First-principles data

According to r2SCAN+rVV10 with HSE06 band edges, V(Se) in W₃MoSe₈ (P-6m2) (site 2h at 1/3 2/3 0.44, in the growth that favours it most) has a formation energy with Fermi level at valence band top (charge 0) of 2.16 eV, a formation energy with Fermi level at valence band top (charge -1) of 3.04 eV and a formation energy with Fermi level at valence band top (charge -2) of 4.61 eV.
According to r2SCAN meta-GGA, the (001) surface plane of TaNbO₄ (C2/m) (top layer O, then Ta, from the bulk band edges) has an electron affinity of 5.13 eV.
At the r2SCAN meta-GGA level, the (10-11) surface of Nb2NiAl3 (P63/mmc) (ending in half a plane of Nb over NbAl) shows a work function of 4.14 eV.
At the r2SCAN with HSE06 band edges level, V(Ge) in Na₈GeAs₄ (Fd-3m) (in the growth that favours it most) (remark: further charges may be stable) shows a formation energy with Fermi level at valence band top (charge +2) of 0.29 eV and a formation energy with Fermi level at valence band top (charge +1) of 0.68 eV.
At the r2SCAN meta-GGA level, a random alloy of Al₀.₇₅Ga₁.₂₅Se₃ (Cc) shows a volume of 25.2 Å³/atom.
According to r2SCAN meta-GGA, the (10-10) surface plane of zinc(II) oxide (ZnO) (P6₃mc) (top layer a half layer of ZnO, then ZnO) has a work function of 4.75 eV. When ZnO (wurtzite, P63mc) is measured, the work function is 4.5 eV ((10-10) face, 100 K, photoelectron spectroscopy).
According to HSE06 hybrid DFT, P vacancy in BeCdSi2P4 (I-4) has a transition level above valence band (+1/0) of 0.67 eV, a transition level below conduction band (+1/0) of 1.38 eV, a transition level above valence band (0/-1) of 1.23 eV and a transition level below conduction band (0/-1) of 0.83 eV.
At the HSE06 hybrid DFT level, V(S) in chalcostibite copper antimony disulphide (site 4c at 0.12 0.25 0.32) (remark: further charges may be stable) shows a transition level above valence band (+2/0) of 0.51 eV and a transition level below conduction band (+2/0) of 1.11 eV.